Compound; Symmetry; Case; Theory; Remark; Result; expt.
MgFePt2 intermetallic; P4/mmm; +1% (001) biaxial strain, out-of-plane dimension fixed; HSE06 hybrid DFT; -; calculated band gap 0.00 eV; -
rhombohedral Ni3C; -; (10-10) in-plane biaxial strain of -1%; HSEsol; -; "density of states within about 0.2 eV of the Fermi level 0.349 states/eV per atom; energy relative to the unstrained cell 1.324 meV/atom; mean in-plane stress, positive in tension -2.556 GPa"; -
Fe4Ag5; I4/mmm; -; r2SCAN meta-GGA; -; formation energy 0.27 eV per atom; -
A15 V3Ir; Pm-3n; +0.75% shear strain between [001] and [110]; PET-OMat-S (machine-learned potential); "doubtful: the differences between the cells may be largely numerical noise or rounding; without LO-TO splitting"; highest zone-center phonon 332 cm⁻¹; -
Hf2GeS4Se2; Cm; -1% uniaxial strain along [010]; HSE06+D3(BJ); -; volume 21.9 Å³ per atom; -
Ca2P2O7; C2/m; -; HSE06 hybrid DFT; without LO-TO splitting; highest zone-center phonon 1121 cm⁻¹; -
Ta3Ag intermetallic; Cmmm; -; r2SCAN meta-GGA; -; phonon-limited resistivity at 300 K 23.5 μΩ cm; -
YV2Sn2 intermetallic; I4/mmm; -; HSE06 hybrid DFT; -; lowest optical phonon at the zone centre (negative if imaginary) 62.08 cm⁻¹; -
orthorhombic KNbO3; -; (010) in-plane biaxial strain of -0.8%; DFT-LDA; -; "mean electronic relative permittivity 5.392; long-wavelength refractive index (mean over directions) 2.322"; unstrained KNbO3 (Amm2): electronic permittivity 4.69, refractive index 2.3
PbMg4S3Se2; C2/m; -; HSE06 hybrid DFT; doubtful; electron effective mass 0.45 electron masses; -
LiInS2 (lithium indium sulfide); P-4m2; -; DFT-LDA; without LO-TO splitting; highest zone-center phonon 408 cm⁻¹; LiInS2 (Pna21): highest zone-centre phonon 400.4 cm⁻¹ (single crystal, polarized infrared reflectivity fit)
SbRh3; Pm-3m; -2.4% biaxial strain in the (001) plane; WC+SOC; -; "density of states within about 0.2 eV of the Fermi level 0.580 states/eV per atom; mean Fermi velocity 3.340 10⁵ m/s"; -
HP-Bi2O3; P31c; (10-10) in-plane biaxial strain of +1.6%; DFT (PBEsol); -; "energy relative to the unstrained cell 2.406 meV/atom; mean in-plane stress, positive in tension 1.494 GPa"; -
CdSn2Te2Se; C2; -; r2SCAN meta-GGA; -; volume 29.4 Å³ per atom; -
MgNiCuZn intermetallic; F-43m; under 10 GPa pressure; PET-OMat-S (machine-learned potential); -; volume 12.4 Å³ per atom; -
Y2SSe2; Immm; (100) in-plane biaxial strain of +1.5%; DD-r²SCANH; -; calculated band gap 2.28 eV; -
W3Mo5; Fmmm; -; WC; -; density of states within about 0.2 eV of the Fermi level 0.580 states/eV per atom; -
MoPt intermetallic; P4/mmm; -; HSE06 hybrid DFT; -; "density of states within about 0.2 eV of the Fermi level 0.671 states/eV per atom; mean Fermi velocity 5.311 10⁵ m/s"; -
ordered ZnS0.5Se0.5; I-42d; -; HSE06 hybrid DFT; -; volume 21.5 Å³ per atom; -
Sn2CGe; P63mc; -2.4% biaxial strain in the (10-10) plane; DFT (PBEsol); without LO-TO splitting; highest zone-center phonon 560 cm⁻¹; -
YScAl2O6 (yttrium scandium aluminum oxide); R-3; -; r2SCAN meta-GGA; -; "hole mass (harmonic mean over directions) 1.306 m_e; highest zone-centre vibration of the computed cell 698.7 cm⁻¹; energy of mixing from YSc3O6 and YAl3O6 in the R-3 structure -1.083 meV/atom"; -
AuAgS4 (gold silver sulfide); P2/c; -; r2SCAN meta-GGA; -; "transverse speed of sound in a polycrystal 1.829 km/s; elastic Debye temperature 221.1 K"; -
MoGaAs (molybdenum gallium arsenide); P4/nmm; -; HSE12s; -; density of states within about 0.2 eV of the Fermi level 0.060 states/eV per atom; -
SrTiSb (strontium titanium antimonide); I4/mmm; -; MACE-MPA-0 (machine-learned potential); -; lowest optical phonon at the zone centre (negative if imaginary) 72.63 cm⁻¹; -